{"compound": "alpha-PbO", "system": "atomically thin sheet, 2L", "method": "LDA", "calculated direct gap Eg,dir [eV]": 2.109, "observed": "bulk PbO (P4/nmm): smallest direct gap = 2.84 eV (300 K, optical absorption)"}
{"compound": "alpha-GeS", "method": "HSE06", "calculated direct gap Eg,dir [eV]": 1.802, "observed": "smallest direct gap = 1.7 eV (single crystal, 20 K, photoreflectance)"}
{"compound": "ZnWO4", "space_group": "C2/c", "system": "sheet, 3 layers", "method": "r2SCAN0", "calculated direct gap Eg,dir [eV]": 5.871}
{"compound": "KCaCO₃F", "space_group": "P6̄m2, No. 187", "method": "PBE+D3", "calculated direct gap Eg,dir [eV]": 4.499}
{"compound": "rhombohedral GeTe", "system": "(112̄0) face, 4.2 Å thin film", "method": "PBE", "calculated direct gap Eg,dir [eV]": 0.723}
{"compound": "CdSbS₂Br", "space_group": "C2/m, No. 12", "system": "(010) face, 3.9 Å thin film", "method": "WC", "calculated direct gap Eg,dir [eV]": 2.512}
{"compound": "Tl₂O", "space_group": "R3̄m, No. 166", "system": "atomically thin sheet, 3L", "method": "HSE03", "calculated direct gap Eg,dir [eV]": 1.126}
{"compound": "VNiP", "space_group": "F4̄3m, No. 216", "system": "(110) face, 3.8 Å thin film", "method": "PBEsol", "remark": "doubtful: the gap is so narrow that the bands may be crossed or inverted", "calculated direct gap Eg,dir [eV]": 0.233}
{"compound": "R8 Si", "space_group": "R-3", "system": "(10-10) surface, 8.9 Å film, hydrogen-capped", "method": "HSE06", "calculated direct gap Eg,dir [eV]": 1.779, "observed": "bulk Si (phase not stated): smallest direct gap = 3.4 eV (4 K)"}
{"compound": "Ga₂Al₂GeO₈", "space_group": "C2/m, No. 12", "system": "(001) face, 7.6 Å thin film", "method": "r2SCAN+D3(BJ)", "calculated direct gap Eg,dir [eV]": 2.015}
{"compound": "Zn₂PI", "space_group": "P3m1, No. 156", "method": "HSE06@PBE", "calculated direct gap Eg,dir [eV]": 1.771}
{"compound": "zinc-blende CdS", "space_group": "F-43m", "method": "LDA", "calculated direct gap Eg,dir [eV]": 0.847, "observed": "band gap = 2.5 eV (cubic, 298 K)"}
{"compound": "antimonselite (Sb₂Se₃)", "system": "atomically thin sheet, layer number N = 1", "method": "LDA", "calculated direct gap Eg,dir [eV]": 0.789, "observed": "bulk Sb2Se3 (orthorhombic, Pnma): smallest direct gap = 1.17 eV (298 K)"}
{"compound": "MgCdSe₂", "space_group": "R3̄m, No. 166", "system": "(112̄0) face, 3.9 Å thin film", "method": "PBE", "calculated direct gap Eg,dir [eV]": 1.269}
{"compound": "cubic ZnS", "system": "(110) face, 5.7 Å thin film", "method": "RPBE", "calculated direct gap Eg,dir [eV]": 2.755, "observed": "bulk ZnS (sphalerite, F-43m): band gap = 3.67 eV"}
{"compound": "InTe", "space_group": "C2/m", "method": "r2SCAN+rVV10", "calculated direct gap Eg,dir [eV]": 0.442, "observed": "InTe (I4/mcm): band gap = 0.22 eV (polycrystal, optical absorption)"}
{"compound": "rock-salt PbTe", "system": "(110) face, 4.6 Å thin film", "method": "HSE06@PBE", "calculated direct gap Eg,dir [eV]": 1.770, "observed": "bulk PbTe (rocksalt, Fm-3m): smallest direct gap = 0.32 eV (300 K, direct)"}
{"compound": "HfSSe", "space_group": "R3m, No. 160", "system": "atomically thin sheet, 3L", "method": "PBE+D3(BJ)", "calculated direct gap Eg,dir [eV]": 0.809}
{"compound": "HfTiO4", "space_group": "C2/m", "system": "(100) surface, 18.3 Å film", "method": "r2SCAN+D3(BJ)-ATM", "calculated direct gap Eg,dir [eV]": 2.636}
{"compound": "CdAs", "space_group": "Pbca, No. 61", "system": "(010) face, 7.8 Å thin film", "method": "HSE06", "calculated direct gap Eg,dir [eV]": 1.319}
{"compound": "CsO", "space_group": "Immm, No. 71", "system": "(010) face, 6.4 Å thin film", "method": "r²SCAN", "calculated direct gap Eg,dir [eV]": 1.631}
{"compound": "Pb₂SnTiO₆", "space_group": "I4/m, No. 87", "system": "(100) face, 11.4 Å thin film", "method": "PBEsol", "calculated direct gap Eg,dir [eV]": 2.017}
{"compound": "gamma-SnF₂", "system": "(101) face, 8.6 Å thin film", "method": "MS2", "calculated direct gap Eg,dir [eV]": 3.704}
{"compound": "delafossite LaCuO2", "space_group": "R-3m", "system": "(11-20) surface, 7.6 Å film", "method": "PBEsol", "calculated direct gap Eg,dir [eV]": 2.140}